When FeZrF$_7$ (C2/m) is calculated with r2SCAN+U+rVV10, the total magnetic moment per atom is 0.00 μB per atom.
We ran r2SCAN+rVV10 on TiS$_3$ (P2$_1$/m) and found that its total magnetic moment per atom is 0.00 μB per atom.
When CoSnGe (Pc) is calculated with r2SCAN, the total magnetic moment per atom is 0.00 μB per atom.
We ran r2SCAN+rVV10 on Hf$_3$O$_5$(O$_2$) (Immm) and found that its total magnetic moment per atom is 0.00 μB per atom.
When ordered Cd$_{0.5}$Zn$_{0.5}$Te (P$\bar{4}$m2) is calculated with r2SCAN+rVV10, the total magnetic moment per atom is 0.00 μB per atom.
When Tm$_4$LuOsTe$_4$ (P$\bar{1}$) is calculated with r2SCAN+rVV10 (remark: 4f moments left out), the total magnetic moment per atom is 0.00 μB per atom.
We ran r2SCAN+rVV10 on FeGeS$_2$ (Pbcm) (remark: the magnetic order is undecided) and found that its total magnetic moment per atom is 0.00 μB per atom.
When Cu$_2$Sn$_2$O$_5$ (Pc) is calculated with r2SCAN+rVV10, the total magnetic moment per atom is 0.00 μB per atom.
When YRu$_2$O$_5$ (Pnma) is calculated with r2SCAN, the total magnetic moment per atom is 0.00 μB per atom.
We ran r2SCAN on Lu$_2$ZrO$_5$ (I$\bar{4}$m2) and found that its total magnetic moment per atom is 0.00 μB per atom.
We ran r2SCAN on Ir$_3$O$_5$ (C2/c) (remark: the magnetic order is undecided) and found that its total magnetic moment per atom is 0.06 μB per atom.
We ran r2SCAN+rVV10 on Pb$_2$PoS (R$\bar{3}$m) and found that its total magnetic moment per atom is 0.00 μB per atom.
When SrW$_4$Ge (Pmma) is calculated with r2SCAN, the total magnetic moment per atom is 0.00 μB per atom.
When MoGe2 (Pnma) is calculated with r2SCAN, the total magnetic moment per atom is 0.00 μB per atom.
When alpha-Nb$_2$C (Pnma) is calculated with r2SCAN, the total magnetic moment per atom is 0.00 μB per atom.
We ran r2SCAN on Bi2SiO5 (Cmc21) and found that its total magnetic moment per atom is 0.00 μB per atom.
When MnCo2Ir (I-4m2) is calculated with r2SCAN (remark: the magnetic order is undecided), the total magnetic moment per atom is 0.12 μB per atom.
We ran r2SCAN on YCu$_3$O$_6$ (P$\bar{1}$) and found that its total magnetic moment per atom is 0.00 μB per atom.
We ran r2SCAN+U on Sr3NiO5 (Pnnm) (remark: the magnetic order is undecided) and found that its total magnetic moment per atom is 0.00 μB per atom.
We ran r2SCAN on BaAgZnO$_3$ (P1) and found that its total magnetic moment per atom is 0.00 μB per atom.
When FeAlSi (Fdd2) is calculated with r2SCAN, the total magnetic moment per atom is 0.33 μB per atom.
When YC3N5 (Pmmn) is calculated with r2SCAN+rVV10, the total magnetic moment per atom is 0.00 μB per atom.
When SrCa3Fe4Sn12 (Pm-3n) is calculated with r2SCAN, the total magnetic moment per atom is 0.00 μB per atom.
We ran PBEsol on Sr$_2$FeGaAsO$_3$ (P4/nmm) and found that its total magnetic moment per atom is 0.00 μB per atom.
We ran r2SCAN on CaMg5Bi3 (Amm2) and found that its total magnetic moment per atom is 0.00 μB per atom.
We ran r2SCAN+rVV10 on CoRuWTe$_6$ (P$\bar{1}$) (remark: the magnetic order is undecided) and found that its total magnetic moment per atom is 0.11 μB per atom.
We ran r2SCAN+rVV10 on Cr2CuAs2 (P-6m2) and found that its total magnetic moment per atom is 1.40 μB per atom.
We ran r2SCAN+rVV10 on LaBi$_3$O$_6$ (C2) and found that its total magnetic moment per atom is 0.00 μB per atom.
When Li$_3$InP$_2$ (I$\bar{4}$2d) is calculated with r2SCAN, the total magnetic moment per atom is 0.00 μB per atom.
We ran r2SCAN+rVV10 on AgBi$_3$ (Im$\bar{3}$m) and found that its total magnetic moment per atom is 0.00 μB per atom.
We ran r2SCAN on Mn$_2$CoGa (P4/mmm) and found that its total magnetic moment per atom is 2.08 μB per atom. In the lab, Mn2CoGa (F-43m) shows a saturation moment per atom of 0.5125 μB (polycrystal, 5 K, SQUID VSM magnetisation).
When YZrAsS$_5$ (P6$_3$mc) is calculated with r2SCAN+rVV10, the total magnetic moment per atom is 0.00 μB per atom.